DFT results

Within HSE06, monoclinic IrTl₄S₄ [C2/m] is found to have a DOS within ~0.2 eV of EF of 0.353 states/eV per atom.
Within TM, monoclinic AgLi₅S₄ [C2/m] (remark: doubtful: it includes the strain energy of another functional's geometry) is found to have an E_f of -0.93 eV/atom.
Within MACE-MPA-0+D3(BJ) (machine-learned potential), BaIn2O4 [R-3m] is found to have a G_VRH of 18.02 GPa, a VRH-averaged elastic modulus E of 50.24 GPa, an elastic tensor component C11 of 85.92 GPa, an elastic tensor component C12 of 69.39 GPa, an elastic tensor component C13 of 65.33 GPa and an elastic tensor component C33 of 160.9 GPa.
Within r²SCAN, tetragonal Al₅NiTaTi [P4/mmm] is found to have a DOS within ~0.2 eV of EF of 0.604 states/eV per atom, a spin polarisation in the vicinity of the Fermi level of 15.41 %, a G_VRH of 83.80 GPa, a VRH-averaged elastic modulus E of 208.1 GPa, an elastic tensor component C11 of 206.2 GPa and an elastic tensor component C12 of 128.1 GPa.
Experiment gives unstrained Tl2GeSe3 (triclinic, P-1) a band gap of 1.7 eV. Tl2GeSe3 [P-1] (+0.75% biaxial strain in the (001) plane) was studied in r²SCAN, where its calculated lowest direct bandgap equals 1.609 eV.
Within mBEEF, rhombohedral MoTi₃C₃N [R3m] is found to have a DOS within ~0.2 eV of EF of 0.365 states/eV per atom.
Within PBEsol, monoclinic Sn₃Ag₅ [C2/m] is found to have a DOS within ~0.2 eV of EF of 0.322 states/eV per atom.
rhombohedral GaNi₃Ca₂ [R-3m] was studied in r²SCAN, where its E_f equals -0.27 eV/atom.
monoclinic N (nitrogen) [C2/m] (at 1.5 GPa) was studied in rev-vdW-DF2, where its electron effective mass equals 1.64 m0.
NaScAs2O7 [C2] (+2% biaxial strain in the (001) plane) was studied in BLYP, where its calculated lowest direct bandgap equals 2.779 eV.
An isolated sheet of Ge₂Bi₂Se₅ (-0.5% in-plane biaxial strain) was studied in HSE06, where its average nearest-neighbor distance equals 2.822 angstrom, its vertical height h between the lowest and highest atoms equals 13.54 angstrom, its d_min(Ge–first shell) equals 2.818 angstrom and its longest Ge bond length in the first coordination shell equals 2.836 angstrom.
As measured, unstrained RuLaBa2O6 (P-1) has an ordered moment of 1.96 μB (powder, for Ru, neutron diffraction). rhombohedral RuLaBa₂O₆ [R-3] (-0.8% uniaxial strain parallel to [1-100]) was studied in PBEsol, where its maximum local spin moment equals 1.498 Bohr magnetons, its strain energy per atom equals -0.076 meV/atom and its applied uniaxial stress (σ > 0 for tension) equals 0.061 GPa.
Within PBEsol, B2 HfRu [Pm-3m] (+3% uniaxial strain along [111]) is found to have a DOS within ~0.2 eV of EF of 0.235 states/eV per atom, a ⟨vF⟩ of 6.940 10⁵ m/s, a strain energy per atom of 9.514 meV/atom and an applied uniaxial stress (σ > 0 for tension) of 6.074 GPa.
Experiment gives Sn2S3 (orthorhombic, Pnma) a formation enthalpy of -0.5464 eV/atom (298 K). Sn2S3 [R-3m] was studied in HSE06 (remark: doubtful: it includes the strain energy of another functional's geometry), where its E_f equals -0.35 eV/atom.
Within HSE06+D3(BJ), triclinic CuS₂C₂O₆F₆ [P-1] (-1.5% uniaxial strain parallel to [010]) is found to have a calculated band gap of 3.82 eV.
In the lab, unstrained C24H20Si (P-421c) shows a = 11.448, c = 7.064 Å (293 K, diffraction). tetragonal C₂₄H₂₀Si [P-42₁c] (+1% (110) biaxial strain) was studied in HSE06+D3, where its length of lattice vector a equals 11.38 angstrom, its c equals 6.843 angstrom, its ρ_calc equals 1.260 g/cm^3, its average nearest-neighbor distance equals 1.129 angstrom, its d_min(H–first shell) equals 1.082 angstrom and its longest H bond length in the first coordination shell equals 1.085 angstrom.
Within HSE06, rhombohedral La₂SbSe [R-3m] is found to have a calculated band gap of 0.00 eV.
Within HSE06+D3, monoclinic SbAlCl₆ [C2/m] (+1% (010) biaxial strain) is found to have an atomic volume of 32.5 Å3/atom.
tetragonal ordered SrZr₀.₇₅Ti₀.₂₅O₃ [P4/mmm] (at 2 GPa) was studied in r²SCAN, where its length of lattice vector a equals 4.089 angstrom, its c equals 16.27 angstrom, its ρ_calc equals 5.274 g/cm^3, its average nearest-neighbor distance equals 2.183 angstrom and its mean distance d_avg of the 12 nearest atoms from the Sr site equals 2.887 angstrom.
Within HSE06, pyrite iridium disulfide is found to have a Voigt-Reuss-Hill Poisson ratio ν_VRH of 0.281, a longitudinal sound speed in the polycrystalline material of 5.907 km/s, an aggregate shear-wave velocity VS of 3.259 km/s and a Debye temperature ΘD from the average sound velocity of 436.0 K.
Within r²SCAN, tetragonal Mo₅Mn₄V [P4/mmm] (remark: doubtful: a missing or small moment may come from starting with too little spin, or none) is found to have a DOS within ~0.2 eV of EF of 0.960 states/eV per atom, a G_VRH of 95.64 GPa, a VRH-averaged elastic modulus E of 256.9 GPa, an elastic tensor component C11 of 402.9 GPa, an elastic tensor component C12 of 210.9 GPa and an elastic tensor component C13 of 204.0 GPa.
Within PET-MAD-S 1.6 (machine-learned potential), monoclinic Sc₂ZnAg₂S₅ [Cm] is found to have an E_f of -1.23 eV/atom.
Within WC, SnMgS2 [I-42d] is found to have a harmonic mean of the directional hole effective masses of 0.743 m0.
Within r²SCAN, tetragonal CoRh₅ [P4/mmm] (-3% uniaxial strain parallel to [001]) is found to have a net magnetization of 0.00 μ_B/atom.